{"formula": "Cd₅S₄Te", "sg": "I-4m2, tetragonal", "xc": "PET-OMat-S (machine-learned potential)", "volume per atom [A^3/atom]": 28.0}
{"formula": "BaSrHf₂O₆", "sg": "P4/mmm, tetragonal", "case": "[001] axis strained uniaxially by -1%", "xc": "r2SCAN", "volume per atom [A^3/atom]": 14.0}
{"formula": "CsCdClI2", "sg": "Pmmm", "case": "+1% biaxial strain in the (010) plane", "xc": "PET-MAD-S 1.6 (machine-learned potential)", "volume per atom [A^3/atom]": 37.9}
{"formula": "Ba₂YPaO₆", "sg": "Fm-3m, cubic", "xc": "PBEsol", "volume per atom [A^3/atom]": 16.7}
{"formula": "Zn₂SSe", "sg": "Cm, monoclinic", "case": "-1% equibiaxial strain in (100)", "xc": "PBEsol", "volume per atom [A^3/atom]": 20.4}
{"formula": "LiCaGa", "sg": "P-6m2, hexagonal", "xc": "r2SCAN", "volume per atom [A^3/atom]": 23.3}
{"formula": "Fe₅Ni", "sg": "Cmmm, orthorhombic", "case": "[100] axis strained uniaxially by +0.5%", "xc": "PBEsol", "volume per atom [A^3/atom]": 10.8}
{"formula": "WMo₃S₈", "sg": "P-6m2, hexagonal", "xc": "PBE+D3(BJ)", "volume per atom [A^3/atom]": 17.3}
{"formula": "gamma-molybdenum monocarbide", "xc": "LDA", "volume per atom [A^3/atom]": 10.0}
{"formula": "ScTaInC", "sg": "P-6m2, hexagonal", "xc": "SevenNet-l3i5 (machine-learned potential)", "volume per atom [A^3/atom]": 16.8}
{"formula": "moncheite (platinum ditelluride)", "xc": "LDA", "volume per atom [A^3/atom]": 23.5, "measured": "volume = 24.43 Å³/atom (diffraction)"}
{"formula": "TaNbMo₂C₂", "sg": "P3m1, trigonal", "xc": "WC", "volume per atom [A^3/atom]": 13.0}
{"formula": "δ-tantalum nitride", "xc": "MS2", "volume per atom [A^3/atom]": 10.5, "measured": "TaN (P6/mmm): volume = 11.31 Å³/atom (diffraction)"}
{"formula": "GaAl₂As₃", "sg": "Cm, monoclinic", "xc": "r2SCAN", "volume per atom [A^3/atom]": 22.8}
{"formula": "Ga₄TeSe₂S", "sg": "R3m, rhombohedral", "xc": "CHGNet 0.3.0+D3(BJ) (machine-learned potential)", "volume per atom [A^3/atom]": 23.9}
{"formula": "WMoO₆", "sg": "Imma, orthorhombic", "case": "under 4 GPa", "xc": "PBEsol", "volume per atom [A^3/atom]": 13.5}
{"formula": "Ag₂Tl₂AsCl", "sg": "Pmn2₁, orthorhombic", "case": "[001] axis strained uniaxially by +2%", "xc": "PET-MAD-S 1.6 (machine-learned potential)", "volume per atom [A^3/atom]": 28.1}
{"formula": "zirconium titanate", "sg": "Cmmm, orthorhombic", "xc": "PET-MAD-S 1.6+D3(BJ) (machine-learned potential)", "volume per atom [A^3/atom]": 11.5}
{"formula": "TiS2", "sg": "P-3m1", "case": "-3% biaxial strain in the (0001) plane", "xc": "PBE+D3(BJ)", "volume per atom [A^3/atom]": 17.1, "measured": "unstrained TiS2 (P-3m1): volume = 18.96 Å³/atom (diffraction)"}
{"formula": "Fe₃NiB₄", "sg": "Imm2, orthorhombic", "case": "[001] axis strained uniaxially by -3%", "xc": "MACE-MPA-0 (machine-learned potential)", "volume per atom [A^3/atom]": 7.7}
{"formula": "Cd₂ZnSeTe₂", "sg": "P3m1, trigonal", "case": "+0.8% equibiaxial strain in (10-10)", "xc": "PBEsol", "volume per atom [A^3/atom]": 30.3}
{"formula": "Cu2SeTe", "sg": "P-6m2", "case": "-1.6% uniaxial strain along [0001]", "xc": "PBE", "volume per atom [A^3/atom]": 19.0}
{"formula": "wurtzite zinc selenide", "xc": "Stillinger-Weber (force field)", "volume per atom [A^3/atom]": 22.8, "measured": "volume = 22.39 Å³/atom (diffraction)"}
{"formula": "aluminum", "xc": "WC", "volume per atom [A^3/atom]": 16.4, "measured": "volume = 16.41 Å³/atom (diffraction)"}
{"formula": "NbWSe₃Te", "sg": "P3m1, trigonal", "xc": "LDA", "volume per atom [A^3/atom]": 21.1}
{"formula": "BaNiSe₂", "sg": "R-3m, rhombohedral", "xc": "PBEsol", "volume per atom [A^3/atom]": 23.5}
{"formula": "Hf₃VO₈", "sg": "Cmmm, orthorhombic", "xc": "PET-OMat-S (machine-learned potential)", "volume per atom [A^3/atom]": 10.5}
{"formula": "hcp indium", "sg": "P6₃/mmc, hexagonal", "xc": "SCAN", "volume per atom [A^3/atom]": 26.4, "measured": "In (I4/mmm): volume = 26.14 Å³/atom (diffraction)"}
{"formula": "magnesium metastannate", "sg": "C2/m, monoclinic", "xc": "rigid-ion Morse (force field)", "volume per atom [A^3/atom]": 12.3}
{"formula": "AsTaO₄", "sg": "Cmmm, orthorhombic", "case": "initial space group Cmmm", "xc": "PBE", "volume per atom [A^3/atom]": 12.4}
{"formula": "Cd₃S₃O₁₀", "sg": "P2₁, monoclinic", "xc": "MACE-MPA-0+D3(BJ) (machine-learned potential)", "volume per atom [A^3/atom]": 13.7}
{"formula": "Hf₂ZrSiO₈", "sg": "P-4m2, tetragonal", "xc": "PBEsol", "volume per atom [A^3/atom]": 10.4}